Within PBEsol, tetragonal Cd5Hg3Te8 (#81) is found to have an energy of formation of -0.29 eV/atom.
Within r2SCAN+D3(BJ)-ATM+SOC, monoclinic Y2Ag2Mg3 (#12) is found to have an energy of formation of -0.25 eV/atom.
trigonal TiP2O6F2 (#164) was studied in rVV10, where its energy of formation equals -2.65 eV/atom.
Within r2SCAN, Ti4Zn2Al3Ga3 (Cm) is found to have an energy of formation of -0.46 eV/atom.
Within PBEsol+D3(BJ), monoclinic Cu2SiS3 (remark: doubtful: it includes the strain energy of another functional's geometry) is found to have an energy of formation of -0.53 eV/atom.
Within HSE06, cubic bismuth orthosilicate (Bi4Si3O12) (#220) is found to have an energy of formation of -2.04 eV/atom.
Within PBEsol, tetragonal ZnAl (#129) is found to have an energy of formation of 0.01 eV/atom.
triclinic LaGaAl2O6 (#2) was studied in SCAN (remark: doubtful: it includes the strain energy of another functional's geometry), where its energy of formation equals -3.15 eV/atom.
tetragonal Sc2Pt2In (#127) was studied in LDA (remark: doubtful: it includes the strain energy of another functional's geometry), where its energy of formation equals -1.07 eV/atom.
In the lab, Zr2Al3 (Fdd2) shows a formation enthalpy of -298 kJ/mol (orthorhombic Al3Zr2 type (oF40), 298 K, solution calorimetry in liquid Al). orthorhombic Zr2Al3 (#43) was studied in HSE06 (remark: doubtful: it includes the strain energy of another functional's geometry), where its energy of formation equals -0.60 eV/atom.
Within PBEsol, cubic Li3TiCo8Si4 (#221) is found to have an energy of formation of -0.57 eV/atom.
triclinic Rb4AlIn2GaAs4O2 (#1) was studied in HSE06, where its energy of formation equals -0.94 eV/atom.
Nb3Al8 (C2/m) was studied in vdW-DF2 (remark: doubtful: it includes the strain energy of another functional's geometry), where its energy of formation equals -0.30 eV/atom.
Within rev-vdW-DF2, monoclinic ZrSnSSe3 (#6) is found to have an energy of formation of -0.88 eV/atom.
orthorhombic PdIn3 (#63) was studied in PBEsol, where its energy of formation equals -0.31 eV/atom.
rhombohedral Sc2AsTe (#166) was studied in r2SCAN+rVV10, where its energy of formation equals -1.55 eV/atom.
Within PBEsol, orthorhombic Ag7PdAl (#44) is found to have an energy of formation of -0.09 eV/atom.
monoclinic Cs2Fe2I5Br (#8) was studied in SevenNet-l3i5 (machine-learned potential), where its energy of formation equals -0.89 eV/atom.
monoclinic IrAsTe (#14) was studied in PET-OMAD-S (machine-learned potential), where its energy of formation equals -0.39 eV/atom.
Ba4Ga6Al8SiGe (I-42m) was studied in MACE-MPA-0 (machine-learned potential), where its energy of formation equals -0.34 eV/atom.
Within PBEsol, tetragonal BaMg2AgSi (#107) is found to have an energy of formation of -0.31 eV/atom.
Within PBEsol, tetragonal ScZrRuAg (#99) is found to have an energy of formation of -0.41 eV/atom.
Within PET-OMat-S (machine-learned potential), AuCu2Zn (Pmmm) is found to have an energy of formation of -0.09 eV/atom.
Within LAK, monoclinic RuSeTe (#14) (remark: doubtful: it includes the strain energy of another functional's geometry) is found to have an energy of formation of -0.38 eV/atom.
orthorhombic Sc6Zn5Sn (#65) was studied in r2SCAN+rVV10, where its energy of formation equals -0.48 eV/atom.
orthorhombic Sr4In2Au6Sn3Ge5 (#42) was studied in HSE06, where its energy of formation equals -0.48 eV/atom.
Within MACE-MPA-0 (machine-learned potential), monoclinic Hf2ZrTiO2 (#12) is found to have an energy of formation of -1.77 eV/atom.
Within PBEsol, orthorhombic MnCoFe6Ni16 (#65) is found to have an energy of formation of -0.05 eV/atom.
hexagonal LaPtPdIn (#186) was studied in OFR2 (remark: doubtful: it includes the strain energy of another functional's geometry), where its energy of formation equals -0.91 eV/atom.
In experiments on InSb (F-43m), the formation enthalpy is -31 kJ/mol (298 K, thermochemical tables). wurtzite InSb (P63mc) was studied in HSE06, where its energy of formation equals -0.22 eV/atom.
As measured, Tl2CO3 (C2/m) has a formation enthalpy of -700 kJ/mol (298 K). Within LDA, monoclinic thallium carbonate (Tl2CO3) (#12) (remark: doubtful: it includes the strain energy of another functional's geometry) is found to have an energy of formation of -1.25 eV/atom.
Within AM05, Ag16SiGe (C2/m) (remark: doubtful: it includes the strain energy of another functional's geometry) is found to have an energy of formation of 0.04 eV/atom.